Calculated properties

Within HSEsol, rhombohedral SrZnHf2O6 in R3 is found to have a theoretical least direct gap of 5.38 eV, a density of 8.09 g/cm³ and an energy above competing phases of 115 meV/atom. Within HSE06 hybrid DFT, orthorhombic Ba2YGaTe5 in Cmc21 is found to have a theoretical least direct gap of 1.15 eV. Experimentally, it has a band gap of 1.08 eV (powder, diffuse reflectance). monoclinic sodium phosphate dibasic in P21 was studied in HSE06 hybrid DFT, where its theoretical least direct gap equals 6.82 eV. Within HSEsol, Cs3Ag2SnAs3 in P-62m is found to have a theoretical least direct gap of 0.49 eV and a density of 5.42 g/cm³. Within HSE06 hybrid DFT, rhombohedral Hf2TiN4 in R3m is found to have a theoretical least direct gap of 2.47 eV. Within HSEsol, orthorhombic Fr2AgTaS4 in Fddd is found to have a theoretical least direct gap of 3.60 eV, a theoretical band gap with spin-orbit coupling of 3.41 eV, a density of 5.39 g/cm³ and an energy above competing phases of -48 meV/atom. trigonal HgAsO3 in P-31m was studied in r2SCANh, where its theoretical least direct gap equals 2.90 eV, its theoretical band gap with spin-orbit coupling equals 2.60 eV, its density equals 6.92 g/cm³ and its energy above competing phases equals -28 meV/atom. Within HSE06 hybrid DFT, orthorhombic lithium cadmium vanadate in Cmcm is found to have a theoretical least direct gap of 4.46 eV.